DFT results

CoPd3 in P63/mmc | r2SCAN + SOC | magnetocrystalline anisotropy K: 1.37 MJ/m³ | anisotropy energy E_ani: 0.49 meV per magnetic atom | μ₀H_a: 5.5 T | magnetic hardness parameter: 2.08 | theoretical maximum energy product: 80 kJ/m³ | spin contribution to the magnetization: 0.63 T; vs expt.: Co0.25Pd0.75 (alloy, Fm-3m): magnetic anisotropy constant = 0.07 MJ/m³ (perpendicular film anisotropy Ku = MsHk/2, 50 nm sputtered film on MgO seed, nominal composition, approximate); CoPd3 (alloy, Fm-3m): saturation moment per atom = 0.85 μB (magnetic induction)
AgCaFeLaO6 in Pc | r2SCAN+U | elastic stiffness constant C11: 168 GPa | elastic stiffness constant C12: 62.2 GPa | elastic stiffness constant C13: 96.8 GPa | elastic stiffness constant C22: 98.4 GPa | elastic stiffness constant C23: 101 GPa | elastic stiffness constant C33: 248 GPa
Br2ILa2N in C2/m | HSE | calculated Eg: 2.70 eV
Mo8NbW3 in Cmmm | r²SCAN | average volume per atom: 15.9 Å³/atom
pyrochlore Cd2O7Os2, 189Os Mössbauer spectrum | r²SCAN | Os isomer shift relative to a ¹⁸⁹Ir source: -0.02 mm/s
Au3Bi4La3 in I-43d | r2SCAN+rVV10 | dE_g/dP: 21.8 meV/GPa | calculated V(dE_g/dV): -1.62 eV | calculated rate of change of the minimum vertical gap with the natural logarithm of volume: -1.19 eV | bulk modulus B: 74.5 GPa
AsPSb2 in Pm | r2SCAN+rVV10 | absorptive part of the interband relative permittivity at 0.5 eV: 56 | absorptive part of the interband relative permittivity at 0.75 eV: 50 | absorptive part of the interband relative permittivity at 1 eV: 47 | absorptive part of the interband relative permittivity at 1.25 eV: 48 | absorptive part of the interband relative permittivity at 1.5 eV: 46 | absorptive part of the interband relative permittivity at 2 eV: 35
H4LuRu in Ama2 | r²SCAN | Ru quadrupolar coupling constant CQ (absolute value): 28.0 MHz | max. NQR freq. (Ru): 8.38 MHz
NiO4Rh in Cmmm | HSE | magnitude of the largest Ni magnetic moment within atomic spheres: 0.86 μB | magnitude of the largest Rh magnetic moment within atomic spheres: 0.72 μB | magnitude of the largest O magnetic moment within atomic spheres: 0.26 μB
Bi6I12PbPt in R-3 | r2SCAN + SOC | valence-band spin splitting Δv: 0.00 meV | linear-in-k valence-band spin-splitting parameter: 0.00 eV Å | spin-orbit-induced spin splitting in the conduction band: 0.00 meV | conduction-band spin-splitting constant α: 0.00 eV Å
Cl6RbSrTl in P-31c | r2SCAN+rVV10 | Rb 4p electron count per atom (filled states): 6.0 | DOS-weighted average of E − E_VBM over occupied Rb 4p states: -7.97 eV | Tl 6s electron count per atom (filled states): 1.0 | DOS-weighted average of E − E_VBM over occupied Tl 6s states: -5.21 eV | Tl 6p electron count per atom (filled states): 1.3 | Cl 3p electron count per atom (filled states): 5.6
C14H14O3 in P21 | r2SCAN+rVV10 | C 2p electron count per atom (filled states): 2.7 | DOS-weighted average of E − E_VBM over occupied C 2p states: -5.04 eV | H 1s electron count per atom (filled states): 0.6 | DOS-weighted average of E − E_VBM over occupied H 1s states: -5.61 eV | O 2p electron count per atom (filled states): 4.4 | DOS-weighted average of E − E_VBM over occupied O 2p states: -4.77 eV
YAgAl2 in Cmcm | r²SCAN | enthalpy of formation: -0.43 eV per atom
C12H13CsO9 in P-1 | r2SCAN+rVV10 | average QTAIM charge of Cs: 0.92 e | average QTAIM charge of H: 0.28 e | average QTAIM charge of C: 0.57 e | average QTAIM charge of O: -1.26 e
HfRu2Y in P4/mmm, 99Ru Mössbauer spectrum | r²SCAN | Ru isomer shift relative to Ru metal: -0.14 mm/s | electric quadrupole interaction parameter eQV_zz for ruthenium: 0.08 mm/s | Ru-site Vzz: 1.04 ×10²¹ V/m² | (Vxx − Vyy)/Vzz at the Ru site: 0.00
CoGe4Ir in P4/mmm | r²SCAN | Co-site Vzz: -1.41 ×10²¹ V/m² | (Vxx − Vyy)/Vzz at the Co site: 0.00 | Co quadrupolar coupling constant CQ (absolute value): 14.3 MHz | max. NQR freq. (Co): 3.07 MHz | Ge-site Vzz: 3.92 ×10²¹ V/m² | (Vxx − Vyy)/Vzz at the Ge site: 0.45
CMgSc2Ti in P4/mmm | r²SCAN | C-site Vzz: -1.07 ×10²¹ V/m² | (Vxx − Vyy)/Vzz at the C site: 0.04
Ti2Mo3Si4 in P21/c | r²SCAN | product of resistivity and electron mean free path along the least favourable axis: 17.1 ×10⁻¹⁶ Ω m²
KNa2InCl4 in P2/m | r2SCAN+rVV10 | average QTAIM charge of K: 0.85 e | average QTAIM charge of Na: 0.88 e | average QTAIM charge of In: 0.76 e | average QTAIM charge of Cl: -0.84 e
IrNaO8S2 in C2/m | r²SCAN | enthalpy of formation: -1.38 eV per atom
Zr2MoIr in P4/mmm | r²SCAN | plasma frequency: 5.43 eV | rms electron group velocity at EF: 5.27 ×10⁵ m/s | ρλ: 9.85 ×10⁻¹⁶ Ω m² | minimum plasma frequency: 5.04 eV | Drude plasma energy (maximum over directions): 6.16 eV | resistivity–mean free path product along the best axis: 7.40 ×10⁻¹⁶ Ω m²
Ca2MnN4W in Pmn21 | r2SCAN shifted to the HSE06 gap | index of refraction for a-polarized light (589 nm): 2.62 | refractive index for 589 nm light polarised parallel to the b-axis: 2.45 | refractive index nc at 589 nm: 2.60
ThPS in P4/nmm | r²SCAN | average QTAIM charge of Th: 2.14 e | average QTAIM charge of P: -0.84 e | average QTAIM charge of S: -1.30 e
Cu2Ga2MgSc in P-3m1 | r²SCAN | width of the hyperbolic region: 0.00 eV | mean imaginary part of the interband dielectric function from 800 to 2500 nm: 22